DFT results

Calculations on monoclinic Y<sub>2</sub>Sc<sub>2</sub>InN<sub>5</sub> (100) in C2/m (t<sub>film</sub> = 4.8 Å) with PBEsol yield a γ<sub>surf</sub> of 3.0 J/m^2.
With PBEsol, we obtain for the (100) surface of Al5P3As2 in Imm2 (3.9 Å film) a mean nearest-neighbour (NN) spacing of 2.324 Å, a geometric slab thickness excluding atomic radii of 2.755 Å and a shortest interatomic distance of 2.295 Å.
Calculations on indium monophosphide with CHGNet 0.3.0 (machine-learned potential) yield a K<sub>0</sub> of 44 GPa. Experiment gives InP (F-43m) a bulk modulus of 71 GPa (cubic).
Calculations on the (001) surface of CoCuTe4 in P21/c (12.7 Å film) with PBE yield a work function φ of 4.6 eV.
With PET-OMat-S (machine-learned potential), we obtain for monoclinic Cd<sub>2</sub>MgZnSe<sub>4</sub> in Pm a polycrystalline transverse sound velocity of 1.908 km/s and an elastic Debye temperature θ<sub>D</sub> of 211.2 K.
With PBE, we obtain for the Li<sub>Mg</sub> defect (site 1 of 3) in hexagonal Mg<sub>7</sub>Ti in P-6m2 (1 of 21 replaced) a substitution energy E<sub>sub</sub> of 0.1 eV.
Calculations on Te3Se5 in Pm-3m with r2SCAN yield a formation enthalpy of 0.2 eV per atom.
Calculations on orthorhombic Si<sub>3</sub>C (100) in Pmn2<sub>1</sub> (t<sub>film</sub> = 10.0 Å) with PBEsol yield an electron affinity of 4.4 eV.
With r2SCAN, we obtain for trigonal Mn<sub>9</sub>AgIr<sub>2</sub>N<sub>3</sub> in P-3m1 a magnetization M of 2.1 μB/atom.
With RPBE, we obtain for hexagonal Ti<sub>2</sub>NBr in P-6m2 a DOS near E<sub>F</sub> (about ±0.2 eV) of 0.637 states/eV per atom and an average band velocity magnitude at E<sub>F</sub> of 2.523 10⁵ m/s.
With MACE-MPA-0 (machine-learned potential), we obtain for the (110) surface of AlN in F-43m (9.3 Å film) a γ<sub>surf</sub> of 2.2 J/m^2.
With PBEsol, we obtain for the neutral V<sub>O</sub> defect (site 2 of 2) in tetragonal ScGe<sub>2</sub>NbO<sub>8</sub> in I-4 (24-atom host supercell, chemical potentials taken from the elemental phases) an energy of formation of 3.6 eV.
With r2SCAN, we obtain for cubic calcium difluoride (111) in Fm-3m (t<sub>film</sub> = 9.4 Å) a mean nearest-neighbour (NN) spacing of 2.344 Å, a geometric slab thickness excluding atomic radii of 7.855 Å and a shortest interatomic distance of 2.339 Å.
With LDA, we obtain for hexagonal ordered Hf<sub>0.5</sub>Zr<sub>0.5</sub>N (11-20) in P-6m2 (t<sub>film</sub> = 4.7 Å) a DOS near E<sub>F</sub> (about ±0.2 eV) of 0.639 states/eV per atom.
Calculations on the P<sub>C</sub> defect in tetragonal ordered Si<sub>1.5</sub>Ge<sub>0.5</sub>C in I-4m2 (1 of 10 replaced) with MACE-MPA-0 (machine-learned potential) yield a substitution energy E<sub>sub</sub> of 1.0 eV.
With MACE-MPA-0 (machine-learned potential), we obtain for tetragonal Ni<sub>12</sub>Ge<sub>2</sub>AlSi in I4/mmm a formation enthalpy of -0.4 eV per atom.
Calculations on Ga2PAs in P3m1 with HSE06@PBE yield a calculated E<sub>gap</sub> of 1.6 eV. As measured, Ga2PAs (alloy, F-43m) has a band gap of 2.0 eV (300 K).
Calculations on the neutral V<sub>O</sub> defect (next to 1 Ge and 2 Sn) in orthorhombic ordered Sn<sub>0.5</sub>Ge<sub>0.5</sub>O<sub>2</sub> in Cmmm (24-atom host supercell, chemical potentials taken from the elemental phases) with PBEsol yield an energy of formation of 3.9 eV.
With PBEsol, we obtain for ZrPtSi2 in Pmc21 (remark: without LO-TO splitting) an ω<sub>max</sub>(Γ) of 364 cm-1.
Calculations on cubic ordered BaTe<sub>0.25</sub>Se<sub>0.75</sub> in Pm-3m with MACE-MPA-0+D3(BJ) (machine-learned potential) yield an arithmetic mean of the Voigt and Reuss shear moduli of 23.52 GPa, a VRH-averaged elastic modulus E of 59.03 GPa, a max. Γ phonon freq. (computed cell) of 130.3 cm-1, a formation energy referenced to the Fm-3m phases of BaTe and BaSe of 29.67 meV per atom, a ν<sub>VRH</sub> of 0.255 and a v<sub>L</sub> (polycrystal) of 3.767 km/s.
Calculations on monoclinic potassium metaniobate in Pm ((001) biaxial strain, ε<sub>∥</sub> = +2.25%) with AM05 yield a calculated widest band gap in the vicinity of the Fermi level of 1.517 eV and a calculated HOMO-LUMO energy gap ΔE<sub>HL</sub> of 1.517 eV.
With PBEsol, we obtain for the (110) surface of AlTaO4 in I41md (4.6 Å film) a γ<sub>surf</sub> of 1.2 J/m^2.
Calculations on rhombohedral Bi<sub>3</sub>Ni<sub>3</sub>S<sub>8</sub> in R-3m with PET-OMat-S (machine-learned potential) yield an arithmetic mean of the Voigt and Reuss shear moduli of 21.77 GPa, a VRH-averaged elastic modulus E of 58.73 GPa, a C<sub>11</sub> of 90.40 GPa, a C<sub>12</sub> of 45.47 GPa, a C<sub>13</sub> of 53.29 GPa and a C<sub>33</sub> of 100.6 GPa.
Calculations on trigonal CoNiCu in P3m1 with PBEsol yield an a-axis length of 2.462 Å and a length of lattice vector c of 6.098 Å.
With LDA, we obtain for rhombohedral ordered In<sub>0.5</sub>Al<sub>0.5</sub>P (11-20) in R3m (t<sub>film</sub> = 6.0 Å) a γ<sub>surf</sub> of 0.9 J/m^2.
Calculations on rhombohedral GaAlSbAs (11-20) in R3m (t<sub>film</sub> = 8.3 Å) with PBEsol yield a VBM depth below vacuum of 4.9 eV.
With PBEsol, we obtain for the As<sub>Ge</sub> defect (next to 3 Ge and 1 Sn) in trigonal SnGe<sub>2</sub> in P3m1 (1 of 16 replaced) a DOS near E<sub>F</sub> (about ±0.4 eV) of 0.142 states/eV per atom.
With PBEsol, we obtain for In substituting for Cd (site 1 of 2) in CdZnTe2 in P3m1 (1 in 8) an a-axis length of 4.444 Å, a length of lattice vector c of 14.67 Å, an average nearest-neighbor distance at the 4-coordinate dopant site of 2.873 Å and a change in cell volume per atom of 1.083 %.
With AM05, we obtain for hexagonal TaPbS<sub>2</sub> in P6<sub>3</sub>/mmc (remark: doubtful) a DOS near E<sub>F</sub> (about ±0.4 eV) of 0.341 states/eV per atom.
Calculations on the F<sub>O</sub> defect in rutile ruthenia (1 of 16 replaced) with SevenNet-l3i5 (machine-learned potential) yield a substitution energy E<sub>sub</sub> of -0.7 eV.
Calculations on the Bi<sub>Ge</sub> defect in rhombohedral ordered Ge<sub>0.1</sub>Si<sub>0.9</sub> in R3m (1 of 4 replaced) with r2SCAN yield a substitution energy E<sub>sub</sub> of 1.9 eV.
Calculations on monoclinic NiPd<sub>3</sub>GeSi<sub>3</sub> in Pm with PBEsol yield a formation enthalpy of -0.6 eV per atom.